{"formula": "GaAs (gallium arsenide)", "expt.": "formation enthalpy -71 kJ/mol, or -0.368 eV/atom (298 K)", "xc": "rVV10", "ΔEf [eV atom⁻¹]": -0.32}
{"formula": "orthorhombic BrCdHgS", "sg": "Cmmm", "xc": "vdW-DF3-opt2", "ΔEf [eV atom⁻¹]": -0.27}
{"formula": "chalcopyrite ZnSnP2", "sg": "I-42d", "expt.": "formation enthalpy -86.6 kJ/mol, or -0.224 eV/atom", "xc": "LAK", "ΔEf [eV atom⁻¹]": -0.30}
{"formula": "tetragonal Nd10OSe14", "sg": "I4_1/acd", "xc": "BEEF-vdW", "ΔEf [eV atom⁻¹]": -2.00}
{"formula": "Li3NiCoMnO6", "sg": "C2", "xc": "r2SCAN0", "ΔEf [eV atom⁻¹]": -2.00}
{"formula": "C15 LaPt2", "sg": "Fd-3m", "xc": "HSE06", "ΔEf [eV atom⁻¹]": -1.19}
{"formula": "Heusler Cu2InMn", "xc": "PBE0", "ΔEf [eV atom⁻¹]": -0.13}
{"formula": "hexagonal BaMnO3 (barium manganite)", "sg": "P6_3mc", "xc": "vdW-DF3-opt2", "ΔEf [eV atom⁻¹]": -2.55}
{"formula": "zero-dimensional perovskite tetracesium lead hexabromide", "xc": "r2SCAN+rVV10, corrected for spin-orbit coupling", "ΔEf [eV atom⁻¹]": -1.78}
{"formula": "monoclinic Na6OS8Si3", "sg": "P2_1/c", "xc": "PBE0", "ΔEf [eV atom⁻¹]": -1.31}
{"formula": "monoclinic lithium zirconate", "expt.": "formation enthalpy -1757.3 kJ/mol (298 K)", "xc": "LAK", "ΔEf [eV atom⁻¹]": -2.96}
{"formula": "Cu3SbSe4", "sg": "I-42m", "expt.": "formation enthalpy -178.6 kJ/mol (powder, 298 K, EMF)", "xc": "MS2", "ΔEf [eV atom⁻¹]": -0.11}
{"formula": "cubic Ba2NiWO6 (barium nickel tungstate)", "sg": "Fm-3m", "xc": "HSEsol", "ΔEf [eV atom⁻¹]": -2.59}
{"formula": "rhombohedral CsO8Te3Y", "sg": "R-3", "xc": "rVV10", "ΔEf [eV atom⁻¹]": -1.84}
{"formula": "Bi2I4O13", "sg": "P212121", "xc": "LAK", "ΔEf [eV atom⁻¹]": -0.69}
{"formula": "K2CuIn3Se6", "sg": "C2/c", "xc": "r2SCANh", "ΔEf [eV atom⁻¹]": -0.97}
{"formula": "PbAlO(BO3)", "sg": "Pnma", "xc": "r2SCAN+D3", "ΔEf [eV atom⁻¹]": -2.56}
{"formula": "1T-TiSe2", "sg": "P-3m1", "xc": "PBE", "ΔEf [eV atom⁻¹]": -1.12}
{"formula": "cubic K2S (potassium sulphide)", "sg": "Fm-3m", "expt.": "formation enthalpy -380.6 kJ/mol (powder, 298.15 K, National Bureau of Standards selected value from evaluated thermochemical measurements)", "xc": "PET-OMATPES (a learned potential that was trained on r2SCAN), at its own relaxed structure and not DFT's", "ΔEf [eV atom⁻¹]": -1.31}
{"formula": "tetragonal erbium phosphate", "expt.": "formation enthalpy -1985 kJ/mol, or -3.429 eV/atom (powder, 298 K, oxide-melt drop solution calorimetry)", "xc": "vdW-DF-cx", "ΔEf [eV atom⁻¹]": -3.16}
{"formula": "pyrite-type NiS2", "sg": "Pa-3", "expt.": "formation enthalpy -140 kJ/mol (298 K)", "xc": "PBEsol", "ΔEf [eV atom⁻¹]": -0.37}
{"formula": "roaldite (tetrairon nitride)", "expt.": "formation enthalpy -10.9 kJ/mol (298 K)", "xc": "revPBE+D3", "ΔEf [eV atom⁻¹]": -0.02}
{"formula": "orthorhombic IrS2 (iridium disulfide)", "sg": "Pnma", "expt.": "formation enthalpy -138 kJ/mol", "xc": "HSE06", "ΔEf [eV atom⁻¹]": -0.56}
{"formula": "KEuGeS4", "sg": "P21", "xc": "PBE", "ΔEf [eV atom⁻¹]": -1.12}
{"formula": "pyrite-type RhSe2", "sg": "Pa-3", "xc": "BEEF-vdW", "ΔEf [eV atom⁻¹]": -0.35}
{"formula": "ThO2", "sg": "Fm-3m", "expt.": "formation enthalpy -1227 kJ/mol (298.15 K, quoted from Huber et al.)", "xc": "vdW-DF2", "ΔEf [eV atom⁻¹]": -4.28}
{"formula": "jeppeite (K2Ti6O13)", "sg": "C2/m", "xc": "LAK", "ΔEf [eV atom⁻¹]": -3.24}
{"formula": "rock-salt tantalum nitride", "expt.": "TaN (phase not stated): formation enthalpy -58.2 kcal/mol (298 K)", "xc": "r2SCAN", "ΔEf [eV atom⁻¹]": -0.95}
{"formula": "orthorhombic CsGdHgSe3", "sg": "Cmcm", "xc": "vdW-DF2", "ΔEf [eV atom⁻¹]": -1.23}
{"formula": "Heusler Co2GeMn", "expt.": "formation enthalpy -127 kJ/mol (give or take 0.031, at 298 K, by direct synthesis calorimetry)", "xc": "PET-OMat (a learned potential that was trained on PBE), at its own relaxed structure and not DFT's", "ΔEf [eV atom⁻¹]": -0.25}
{"formula": "monoclinic In4P6S18", "sg": "P2_1/c", "xc": "PBEsol", "ΔEf [eV atom⁻¹]": -0.39}
{"formula": "tetragonal Nb5Si3 (pentaniobium trisilicide)", "sg": "I4/mcm", "expt.": "formation enthalpy -108 kcal/mol (298 K)", "xc": "vdW-DF2", "ΔEf [eV atom⁻¹]": -0.43}